First-principles data

[PBE] ordered CuIn0.5Ga0.5O2 (Pmma, no. 51): unit-cell parameter a = 11.60 Å, unit-cell edge length b = 3.177 Å, lattice parameter c = 5.536 Å
[PBE] InO8Si2Ta (I-4m2, no. 119), Cd at the In position (Cd_In), substitution level 1/4: unit-cell parameter a = 6.606 Å, lattice parameter c = 6.025 Å, ⟨d⟩ from the doped site to its 8 NNs = 2.324 Å, relative change in volume per atom = 0.745 %
[PBEsol] MoSi6W2 (C2/m, no. 12): unit-cell parameter a = 11.97 Å, unit-cell edge length b = 4.530 Å, lattice parameter c = 4.522 Å, mass density = 8.715 g/cm³, average nearest-neighbour interatomic distance = 2.593 Å, conventional unit-cell parameter β = 100.8 deg
[r2SCAN] GaRu3 (I4/mmm, no. 139): unit-cell parameter a = 3.716 Å, lattice parameter c = 7.936 Å, mass density = 11.30 g/cm³, average nearest-neighbour interatomic distance = 2.628 Å, minimum nearest-neighbour distance = 2.628 Å
[PBEsol] InGa4P5 (Cm): unit-cell parameter a = 6.761 Å, unit-cell edge length b = 3.903 Å, lattice parameter c = 16.15 Å
[r2SCAN] CdNaSb (Pnma, no. 62): unit-cell parameter a = 7.992 Å, unit-cell edge length b = 4.746 Å, lattice parameter c = 8.522 Å, mass density = 5.285 g/cm³, average nearest-neighbour interatomic distance = 2.997 Å, minimum nearest-neighbour distance = 2.890 Å
[PBEsol] VNbO4 (Pmma): unit-cell parameter a = 3.894 Å, unit-cell edge length b = 6.131 Å, lattice parameter c = 8.835 Å, mass density = 3.272 g/cm³, average nearest-neighbour interatomic distance = 1.858 Å, minimum nearest-neighbour distance = 1.820 Å
[r2SCAN] Li2VWO4 (P-1): unit-cell parameter a = 2.774 Å, unit-cell edge length b = 4.758 Å, lattice parameter c = 5.463 Å, mass density = 7.521 g/cm³, average nearest-neighbour interatomic distance = 2.035 Å, average distance from W to its 6 nearest neighbors = 2.092 Å
[PBEsol] CFe2Li2S (P4mm, no. 99), As at the C position (As_C), substitution level 1/4: unit-cell parameter a = 3.565 Å, lattice parameter c = 5.509 Å, ⟨d⟩ from the doped site to its 4 NNs = 2.314 Å, relative change in volume per atom = 6.127 %
[PBEsol] B4Co2Mo, (001) slab, ≈12-Å-thick layer: unit-cell parameter a = 3.006 Å, unit-cell edge length b = 3.031 Å, average nearest-neighbour interatomic distance = 1.923 Å, height difference Δz between the highest and lowest atoms = 10.59 Å
[PBE+D3(BJ)] BrPZn2 (R3m, no. 160): unit-cell parameter a = 3.983 Å, lattice parameter c = 20.31 Å, mass density = 4.313 g/cm³, average nearest-neighbour interatomic distance = 2.361 Å, avg. interlayer spacing = 6.770 Å
[PBE] Co4GaMn2Tl (R-3m, no. 166): unit-cell parameter a = 4.145 Å, lattice parameter c = 20.64 Å
[PBE] α-Ga2O3 (R-3c), Al substituting for Ga, 1 in 16: unit-cell parameter a = 5.046 Å, lattice parameter c = 13.60 Å, ⟨d⟩ from the doped site to its 6 NNs = 1.958 Å, relative change in volume per atom = -0.823 %
[r2SCAN] AlPdY (P31m, no. 157): unit-cell parameter a = 7.149 Å, lattice parameter c = 4.040 Å
[r2SCAN] AuCuSn2 (P312, no. 149), Ag at the Cu position (Ag_Cu) (site 1 of 3), 11.1% Ag-doped: unit-cell parameter a = 7.371 Å, lattice parameter c = 5.369 Å, ⟨d⟩ from the doped site to its 8 NNs = 2.867 Å, relative change in volume per atom = 1.132 %
[PBE] AgCuS (Cmcm, no. 63), Zn at the Cu position (Zn_Cu), substitution level 1/8: unit-cell parameter a = 3.936 Å, unit-cell edge length b = 6.907 Å, lattice parameter c = 8.728 Å, ⟨d⟩ from the doped site to its 3 NNs = 2.320 Å, relative change in volume per atom = 3.141 %
[r2SCAN] Si6Ta2W (C222, no. 21), Sn at the Si position (Sn_Si) (next to 9 Si, 2 Ta and 3 W), 16.7% Sn-doped: unit-cell parameter a = 4.829 Å, unit-cell edge length b = 8.483 Å, lattice parameter c = 6.654 Å, ⟨d⟩ from the doped site to its 14 NNs = 2.916 Å, relative change in volume per atom = 7.641 %
[PBE] CdMg2O6Zn3 (P3m1, no. 156), P at the O position (P_O) (site 5 of 6), substitution level 1/18: unit-cell parameter a = 3.339 Å, lattice parameter c = 16.55 Å, ⟨d⟩ from the doped site to its 4 NNs = 2.416 Å, relative change in volume per atom = 2.497 %
[r2SCAN] MoRu (P-6m2, no. 187), W at the Mo position (W_Mo), substitution level 1/18: unit-cell parameter a = 2.753 Å, lattice parameter c = 4.429 Å, ⟨d⟩ from the doped site to its 12 NNs = 2.740 Å, relative change in volume per atom = 0.065 %
[PBE] GaAlN2 (I-42d), Zn substituting for Al, 1 in 8: unit-cell parameter a = 4.470 Å, lattice parameter c = 9.050 Å, ⟨d⟩ from the doped site to its 4 NNs = 2.022 Å, relative change in volume per atom = 0.961 %
[PBE] ordered NbAs0.5P0.5 (Pc, no. 7), Ta at the Nb position (Ta_Nb) (site 2 of 2), substitution level 1/16: unit-cell parameter a = 4.823 Å, unit-cell edge length b = 4.823 Å, lattice parameter c = 6.269 Å, ⟨d⟩ from the doped site to its 6 NNs = 2.593 Å, relative change in volume per atom = -0.029 %
[PBEsol] wurtzite GaN (P63mc): unit-cell parameter a = 3.181 Å, lattice parameter c = 5.184 Å, mass density = 6.121 g/cm³, average nearest-neighbour interatomic distance = 1.945 Å, average distance from N to its 4 nearest neighbors = 1.947 Å [experiment: a = 3.19, c = 5.19 Å (wurtzite, 300 K), density = 6.1 g/cm³ (wurtzite, 300 K)]
[PBE] rock-salt MgO: unit-cell parameter a = 4.254 Å, mass density = 3.478 g/cm³, average nearest-neighbour interatomic distance = 2.127 Å, average distance from Mg to its 6 nearest neighbors = 2.127 Å [experiment: a = 4.213 Å (face-centred cubic), density = 3.58 g/cm³ (periclase, 298 K)]
[PBEsol] MoN2 (P63/mmc, no. 194): unit-cell parameter a = 2.888 Å, lattice parameter c = 7.702 Å
[r2SCAN] rutile O2Ru, F at the O position (F_O), substitution level 1/16: unit-cell parameter a = 4.494 Å, lattice parameter c = 3.119 Å, ⟨d⟩ from the doped site to its 3 NNs = 2.087 Å, relative change in volume per atom = 0.996 %
[PBE] BiSbTe3, atomically thin sheet: unit-cell parameter a = 4.366 Å, unit-cell edge length b = 7.576 Å, height difference Δz between the highest and lowest atoms = 7.508 Å
[PBE+D3(BJ)] GaLaTe3 (P3m1, no. 156): unit-cell parameter a = 4.413 Å, lattice parameter c = 10.20 Å, mass density = 5.710 g/cm³, average nearest-neighbour interatomic distance = 2.845 Å, avg. interlayer spacing = 10.20 Å [experiment: GaLaTe3 (hexagonal): density = 6.41 g/cm³ (X-ray density)]
[PBEsol] 9R Li (R-3m, no. 166): unit-cell parameter a = 3.048 Å, lattice parameter c = 22.45 Å, mass density = 0.574 g/cm³, average nearest-neighbour interatomic distance = 3.048 Å, minimum nearest-neighbour distance = 3.048 Å [experiment: a = 3.101, c = 22.765 Å (20 K, diffraction); Li (bc cubic, Im-3m): density = 0.534 g/cm³ (293 K)]
[PBEsol] Ta2NbN3 (P-6): unit-cell parameter a = 5.187 Å, lattice parameter c = 2.896 Å
[r2SCAN] N8TiY7 (Fmm2, no. 42), closely spaced impurity pair: unit-cell parameter a = 9.610 Å, unit-cell edge length b = 13.65 Å, lattice parameter c = 13.65 Å, shortest Ti–Ti distance = 3.330 Å
[r2SCAN] CdPb4STe4 (Cm, no. 8): unit-cell parameter a = 7.758 Å, unit-cell edge length b = 4.479 Å, lattice parameter c = 18.42 Å
[PBE] Al2CuNi (P4/mmm, no. 123): unit-cell parameter a = 2.936 Å, lattice parameter c = 5.899 Å, mass density = 5.752 g/cm³, average nearest-neighbour interatomic distance = 2.527 Å, minimum nearest-neighbour distance = 2.507 Å